| Crystal | Space group | Method | Remark | Volume [Å³/atom] | measured |
|---|---|---|---|---|---|
| monoclinic Nb$_3$Se$_5$Cl$_7$ | P2$_1$/m, monoclinic | PBE | it relaxed far from the starting structure | 31.7 | volume 24.81 Å³/atom (diffraction) |
| Cs | Im-3m | PBEsol, at 300 K with vibrations, on the crystal relaxed again in that | - | 116.0 | volume 110.45 Å³/atom (5 K, diffraction) |
| orthorhombic Nb$_2$CaO$_6$ | Pbcn, orthorhombic | PBEsol | - | 12.4 | volume 12.41 Å³/atom (diffraction) |
| rhombohedral CdCl$_2$ | R$\bar{3}$m, rhombohedral | revTPSS | it relaxed far from the starting structure | 31.8 | volume 24.94 Å³/atom (diffraction) |
| CdCl2-type CoCl$_2$ | - | LAK | - | 21.7 | volume 21.09 Å³/atom (diffraction) |
| NH6AsO4 | I-42d | PBE+D3 | - | 9.4 | volume 9.53 Å³/atom (diffraction) |
| orthorhombic Lu$_7$CsS$_{11}$ | Cmce, orthorhombic | LDA | - | 23.5 | volume 25.13 Å³/atom (293 K, diffraction) |
| trigonal CoBr$_2$ | P$\bar{3}$m1, trigonal | r2SCAN | - | 25.9 | - |
| CeCoIn<sub>5</sub> intermetallic | P4/mmm | vdW-DF-cx | - | 22.2 | volume 22.80 Å³/atom (diffraction) |
| tetragonal Ag$_2$Gd | I4/mmm, tetragonal | vdW-DF3-opt2 | - | 21.6 | volume 21.84 Å³/atom (diffraction) |
| orthorhombic PdS$_2$ | Pbca, orthorhombic | HSEsol | - | 19.5 | volume 18.99 Å³/atom (diffraction) |
| NaCl-type NaBr | - | vdW-DF3-opt2 | - | 25.9 | volume 26.65 Å³/atom (305 K, diffraction) |
| layered LiVO2 | R-3m | HSE06 | - | 8.9 | - |
| Cs2CO3 | P21/c | PBE | - | 22.8 | volume 21.21 Å³/atom (diffraction) |
| antifluorite Rb$_2$O | - | revTPSS | - | 26.1 | volume 25.52 Å³/atom (diffraction) |
| Na2In2GeSe6 | Cc | HSE06 | - | 29.8 | volume 28.33 Å³/atom (293 K, diffraction) |